First-principles data

With HSE06@PBE, we obtain for ordered GaTe0.25Se0.75 (space group P3m1) a computed bandgap energy of 1.1 eV.
With r²SCAN, we obtain for the calcium beryllium arsenide CaBe2As2 (space group P-3m1) (uniaxial strain ∥ [0001]: -2%) a cell parameter a of 3.893 angstrom, a c-axis length of 6.663 angstrom, a mass per unit volume of 3.948 g/cm3, a mean nearest-neighbor separation of 2.426 angstrom, a distance from calcium to the closest atom in its first coordination shell of 2.918 angstrom and a distance from Ca to its farthest first-shell neighbor of 2.918 angstrom. Measurements on unstrained CaBe2As2 (P-3m1) find a = 3.876 Å (Guinier powder X-ray diffraction).
With GGA-PBE, we obtain for ordered Ta0.5Nb0.5C (space group P-6m2) (at the lattice parameters of TaNbN2) a mean nearest-neighbor separation of 2.216 angstrom and a mean distance between the carbon site and the 6 closest atoms of 2.216 angstrom.
With r2SCAN+SOC, we obtain for Pt2CuAl6 intermetallic (space group I4/mmm) (ε_biax = +1.5% in the (001) plane) a computed bandgap energy of 0.0 eV.
Calculations on ordered MoSe0.25Te1.75 (space group Pm) with rev-vdW-DF2 yield a ΔHf of -0.3 eV/atom.
With GGA-PBE, we obtain for the potassium silver iron fluoride K2AgFeF6 (space group Fm-3m) (remark: not the ground state) a net magnetic moment μ of 0.5 μ_B/atom.
Calculations on Ni3Ag3Sn2 intermetallic (space group Pm) with r²SCAN yield a density of states within about 0.2 eV of the Fermi energy of 0.499 states/eV per atom.
With DFT-LDA, we obtain for NiRu intermetallic (space group Pmm2) a volume of 12 Å³/atom.
With r²SCAN, we obtain for Ba10InAl10Bi intermetallic (space group Pmm2) a density of states within about 0.4 eV of the Fermi energy of 0.453 states/eV per atom.
With r²SCAN, we obtain for CsCl-type CoSi (space group Pm-3m) a density of states within about 0.2 eV of the Fermi energy of 0.335 states/eV per atom, a ⟨vF⟩ of 3.455 10⁵ m/s, a spin polarization near EF of -45.15 % and a max. atomic spin moment ms of 0.952 μ_B.
With HSE06@PBE, we obtain for ordered LiTa0.5Nb0.5O3 (space group I4mm) a computed min. direct gap of 3.954 eV.
With GGA-PBE, we obtain for wurtzite ZnO (space group P6_3mc) (strained +5.4% in shear between [0001] and [11-20]) (remark: doubtful) a one-third of the trace of the high-frequency dielectric tensor of 5.804 and a static refractive index n(0) averaged over directions of 2.409. In the lab, unstrained ZnO (wurtzite, P63mc) shows an electronic permittivity of 3.72 (low temperature) and a refractive index of 2.029 (300 K, one of two principal indices).